DFT results

Compound  Space group  Case  observed  Theory  Remark  Result
TiLi2Al  Fm-3m  -  -  DFT-r2SCAN  -  single-crystal elastic constant C44 78.81 GPa; direction-averaged Drude plasma frequency 3.510 eV; mean ρ<sub>0</sub> × λ over crystal directions 14.91 10⁻¹⁶ Ω m²; Hill-averaged Poisson ratio 0.182; longitudinal acoustic velocity (polycrystalline average) 7.165 km s⁻¹; transverse acoustic velocity v<sub>T</sub> in polycrystalline form 4.467 km s⁻¹
Pt  -  +1.5% uniaxial deformation along [110]  unstrained Pt (Fm-3m): volume = 15.08 Å³/atom (diffraction)  DFT (LDA)  -  volume 14.7 Å3/atom
Zr2CN  P4/nmm  2 + 2 superlattice  -  DFT-PBEsol  -  e-ph resistivity at 300 K (I ∥ ab) 10.79 uOhm cm; phonon-induced electrical resistivity in the c direction at 300 K 26.97 uOhm cm; EPC constant λ 0.362; electron mean free path at 300 K 11.44 nm
TaNbN<sub>2</sub>  No. 187  -  -  DFT-PBEsol  -  volume 10.6 Å3/atom
YAgSn  No. 186  -  -  DFT-r2SCAN  -  near-Fermi-level density of states (DOS, window half-width ≈ 0.2 eV) 0.129 states/eV per atom
wurtzite ZnS  -  wurtzite starting geometry  ZnS (F-43m): highest zone-centre phonon = 277 cm⁻¹ (Raman scattering at room temperature)  DFT-PBEsol  without LO-TO splitting  top zone-centre optical mode 337 cm-1
MgZn<sub>2</sub>Te<sub>3</sub>  No. 156  -  -  DFT-r2SCAN  -  m<sub>e</sub>* 0.14 m₀
BaMg<sub>2</sub>Sb<sub>2</sub>  No. 164  cell parameters taken from BaMg<sub>2</sub>Bi<sub>2</sub>  -  DFT-PBEsol  -  m<sub>e</sub>* 0.32 m₀
NbWAlC  No. 186  -  -  DFT-PBEsol  -  cell parameter a 3.040 angstrom; lattice constant c 13.65 angstrom; ρ 9.600 g/cm3; mean nearest-neighbour distance 2.289 angstrom
rock-salt CaS  Fm-3m  -  -  DFT-PBEsol  -  Hill-averaged Poisson ratio 0.222; longitudinal acoustic velocity (polycrystalline average) 6.632 km s⁻¹; transverse acoustic velocity v<sub>T</sub> in polycrystalline form 3.963 km s⁻¹; elastic Debye temperature θ<sub>D</sub> 463.7 K
CdZn<sub>3</sub>O<sub>4</sub>  No. 215  -  -  DFT-PBE  -  volume 13.4 Å3/atom
InAl<sub>2</sub>Sb<sub>3</sub>  No. 156  -  -  LAK  -  calculated E<sub>g</sub>^dir 0.990 eV
Nb<sub>2</sub>Mo  No. 164  -  -  PET-MAD-S 1.6 (machine-learned potential)  -  single-crystal elastic constant C44 47.81 GPa; Hill-averaged Poisson ratio 0.371; longitudinal acoustic velocity (polycrystalline average) 4.556 km s⁻¹; transverse acoustic velocity v<sub>T</sub> in polycrystalline form 2.063 km s⁻¹; elastic Debye temperature θ<sub>D</sub> 267.8 K
TiSiN  No. 109  -  -  DFT-PBEsol  without LO-TO splitting  top zone-centre optical mode 659 cm-1
RuCuAl<sub>4</sub>  No. 97  -  -  DFT-r2SCAN  -  volume 15.1 Å3/atom
3C-SiC  No. 216  +1.2% uniaxial deformation along [110]  unstrained SiC (β, F-43m): thermal conductivity = 4.9 W/(cm K)  PET-MAD-S 1.6 (machine-learned potential)  -  orientation-averaged phonon thermal conductivity at 300 K 452.5 W/(m·K); mean κ<sub>lat</sub> of the monoisotopic crystal at T = 300 K 513.7 W/(m·K)